Calculated properties

1. orthorhombic YTaN2O (Fmmm, No. 69): PBEsol a 7.661 Å, lattice parameter b 7.741 Å, c 8.154 Å, density 8.623 g cm⁻³, mean distance to the closest neighbouring atom 2.099 Å, minimum distance from Ta to any other atom 2.024 Å
2. orthorhombic V4CoNi3Si4 (Pmm2, No. 25), 4 GPa: PBEsol average volume per atom 13.0 Å³ per atom
3. rhombohedral Mg2CoZn3 (R-3m, No. 166), +2.4% shear deformation between [11-20] and [1-100]: HSE06 N(E) within ~0.2 eV of EF 0.429 states/eV per atom, E(ε) − E(0) 1.133 meV atom⁻¹, shear stress τ 1.081 GPa
4. rhombohedral In4Ga3N6Sb (R3m, No. 160): SevenNet-l3i5 (machine-learned potential) VRH shear modulus G 30.07 GPa, E_Hill 82.10 GPa, elastic constant C11 157.1 GPa, elastic constant C12 75.65 GPa, elastic constant C13 70.12 GPa, elastic constant C33 166.7 GPa
5. cubic Rb2InBiI6 (Fm-3m, No. 225): r2SCAN median photon energy of the optical transitions 2.170 eV
6. C2I4O2Pt2 (C2/c), at 6 GPa: r²SCAN+D3(BJ) electron effective mass 0.77 m_0
7. ZrAlMoN3 (I4mm): MACE-MPA-0 (machine-learned potential) average volume per atom 10.6 Å³ per atom
8. tetragonal ordered Sr0.2Ca0.8Ag (P4/mmm, No. 123), (001) plane strained biaxially by -1%: r2SCAN strain perpendicular to the (001) plane 0.707 %
9. orthorhombic FePtPd3Ir3 (Pmm2, No. 25), up-up-down spin configuration: PBEsol N(E) within ~0.4 eV of EF 1.146 states/eV per atom, DOS spin polarization near EF 1.50 %, largest atomic spin magnetic moment 2.854 μB, energy referenced to the calculation started from parallel spins -34.64 meV per Fe atom
10. cubic K2RuI6 (Fm-3m, No. 225): SCAN+rVV10 net magnetization 0.22 μ_B/atom
11. cubic IrGa2 (Fm-3m, No. 225): PET-MAD-S 1.6 (machine-learned potential) (remark: without LO-TO splitting) ω_max(Γ) 187 cm^-1
12. rhombohedral Cd6S5Te (R3, No. 146), uniaxial [1-100] strain of +1%: HSE06 a 7.401 Å, c 20.70 Å, density 4.919 g cm⁻³, mean distance to the closest neighbouring atom 2.575 Å, minimum distance from Cd to its nearest neighbors 2.537 Å, maximum distance from Cd to its first-shell neighbors 2.793 Å
13. Ti6RuTeSe (P-6): PET-OMat-S (machine-learned potential) lowest optical-branch frequency at the BZ center (negative for an imaginary mode) 90.53 cm^-1
14. monoclinic Ca2Ni3PdGe2P2 (C2, No. 5): PET-OMat-S (machine-learned potential) average volume per atom 16.2 Å³ per atom
15. B1 indium nitride: GFN1-xTB (tight binding) average volume per atom 14.3 Å³ per atom [lab value: InN (P63mc): volume = 15.39 Å³/atom (diffraction)]
16. monoclinic C20H14N2S6 (P21/c, No. 14), 3 GPa: DD-RSH-CAM calculated VBM–CBM gap 1.90 eV
17. Nb15Mo (Cmmm): SOGGA N(E) within ~0.4 eV of EF 1.335 states/eV per atom
18. hexagonal silica (P6322, No. 182), uniaxial [0001] strain of -0.8%: HSE06+BSE lowest direct exciton binding energy 1.317 eV, refractive index at 589 nm including excitonic effects 1.503 [lab value: unstrained SiO2 (quartz, P3121): refractive index = 1.55 (visible range); unstrained SiO2 (α-quartz, P3121): exciton binding energy = 0.6 eV (single crystal, approximate, absorption edge minus first exciton peak)]
19. trigonal Ni2PdIn2 (P3m1, No. 156): r2SCAN (remark: doubtful: it includes the strain energy of another functional's geometry) formation enthalpy -0.21 eV/atom
20. tetragonal Ba2Pb4HfO8 (I4/mmm, No. 139), 9 GPa: HSE06 calculated minimum vertical band gap 1.685 eV
21. rhombohedral PtSc2SnO6 (R3, No. 146): PBEsol average volume per atom 12.1 Å³ per atom
22. Mn2CoPt2Pd3 (Amm2): r2SCAN average volume per atom 14.6 Å³ per atom
23. Ti2CoZn (P4/mmm): PBEsol (remark: without LO-TO splitting) ω_max(Γ) 296 cm^-1
24. cubic BaSrCrNbO6 (F-43m, No. 216), magnetic ordering: ferromagnetic: PBEsol formation enthalpy -2.86 eV/atom